Simulation summary

* omeiite (OsAs2) (Pnnm): Boltzmann equation in PBEsol mean lattice thermal conductivity at 300 K by the Boltzmann equation in PBEsol 31.32 W/(m K)
* tetragonal Ca3SnTe4 (calcium tin telluride) (I4/mmm): r2SCAN+rVV10 net magnetic moment 0.00 μB/atom
* monoclinic ZrNbS6 (zirconium niobium sulfide) (Pm): r2SCAN net magnetic moment 0.00 μB/atom
* anti-Th3P4-type La4Bi3: r2SCAN calculated band gap 0.00 eV; vs measured: band gap = 0 eV (anti-Th3P4 type, a metal, no gap)
* tetragonal LuAgS2 (lutetium silver sulfide) (I4_1md): r2SCAN+rVV10 (remark: without LO-TO splitting) highest zone-center phonon frequency 301 cm-1
* Ba5(AsO4)3Cl (P63/m): r2SCAN, harmonic mean force constant of Ba by r2SCAN 96 N/m
* tetragonal intermetallic NaDyPb2 (P4/mmm): r2SCAN energy above competing phases 19 meV/atom, states at Fermi level 0.36 per eV per atom
* hexagonal intermetallic Th2Re3Al (P6_3/mmc): r2SCAN logarithmic mean energy of the phonons that couple in r2SCAN 10.6 meV, London penetration depth without defects in r2SCAN 81 nm, coherence length without defects 101 nm, spread of the superconducting gap over the Fermi surface in r2SCAN 31 %, product of λ and the phonons' mean square energy in r2SCAN 122 meV²
* Ac4As3Br (Pm-3m): phonons alone in r2SCAN, at 300 K mean free path of electrons at 300 K in r2SCAN 8.8 nm
* tetragonal Tl4SrV2O8 (thallium strontium vanadium oxide) (I4_1/a): r2SCAN+rVV10 volume 18.7 Å³/atom
* tetragonal Cs2LiBiO4 (cesium lithium bismuth oxide) (I-4): r2SCAN formation energy -1.44 eV/atom
* Na3HO (R-3m): HSE06 calculated least direct gap 3.88 eV
* monoclinic indium antimonate (InSbO4) (P2/c): a calculation of effective masses (r2SCAN on HSE06's structure, without spin-orbit coupling) mean hole mass 4.79 mₑ, density-of-states mass of the electrons 0.23 mₑ, electron mass in the lightest direction 0.21 mₑ, electron mass in the heaviest direction 0.25 mₑ, electrons' distance to the next band at their edge 4.28 eV, density-of-states mass of the holes 8.42 mₑ
* orthorhombic zirconia (ZrO2) (Pbcn): vdW-DF3-opt2 volume 12.4 Å³/atom; vs measured: ZrO2 (P21/c): volume = 11.88 Å³/atom (diffraction)
* Rb2TaNbO6 (Ima2), temperature: 300: Boltzmann equation in r2SCAN mean lattice thermal conductivity in r2SCAN at 300 K 1.98 W/(m K), lattice thermal conductivity in its worst direction at 300 K by the Boltzmann equation in r2SCAN 1.84 W/(m K), ratio of the best direction's lattice thermal conductivity to the worst's at 300 K by the Boltzmann equation in r2SCAN 1.14, mean width of the phonons, as a share of their frequency, at 300 K by the Boltzmann equation in r2SCAN 6.3 %, share of the lattice thermal conductivity that is tunnelling between modes at 300 K by the Boltzmann equation in r2SCAN 32 %
* LiGe (P4/mmm), compare: structure: LDA volume in LDA 14.67 Å³ per atom, formation energy in LDA -0.334 eV per atom; vs measured: LiGe (I41/a): volume = 17.23 Å³/atom (293 K, diffraction)